DFT-PBEsol gives the scandium aluminum nitride Sc<sub>5</sub>AlN<sub>6</sub> in C2/m (remark: doubtful: the gap is so narrow that the bands may be crossed or inverted) a computed smallest direct gap of 0.614 eV.

DFT-PBE predicts that Hf1 N4 Si2 in R3m (-3% biaxial strain in (11-20), no Poisson relaxation) has a computed smallest direct gap of 2.416 eV.

Measurements on SnS2 (P-3m1) find a smallest direct gap of 2.88 eV (CdI2 type, single crystal, forbidden direct transitions, optical absorption). DFT (LDA) gives 2H-SnS2 in P-3m1 a computed smallest direct gap of 1.614 eV.

In the lab, unstrained ZnSe (wurtzite, P63mc) shows a band gap of 2.8 eV (0 K, direct). HSE06@PBE gives ZnSe in P63mc (on the lattice of ZnS) a computed smallest direct gap of 3.120 eV.

As measured, SnSe2 (P-3m1) has a smallest direct gap of 1.62 eV (CdI2 type (C6), direct transition, optical absorption). GW (G0W0 from PBE) predicts that 1T-tin(IV) selenide in P-3m1 has a computed smallest direct gap of 1.392 eV.

Measurements on unstrained MgF2 (P42/mnm) find a band gap of 12.4 eV (reflectance). GW (G0W0 from PBE) gives rutile MgF2 in P42/mnm (+0.8% biaxial strain in the (001) plane) a computed smallest direct gap of 11.06 eV.

DFT-PBEsol gives a two-dimensional crystal of magnesium metatitanate (MgTiO<sub>3</sub>) a computed smallest direct gap of 3.541 eV.

In the lab, Ga2AlN3 (alloy, P63mc) shows a band gap of 4.09 eV (film, photoluminescence peak). DFT (r2SCAN) gives the gallium aluminum nitride Ga<sub>2</sub>AlN<sub>3</sub> in P6<sub>3</sub>mc a computed smallest direct gap of 2.773 eV.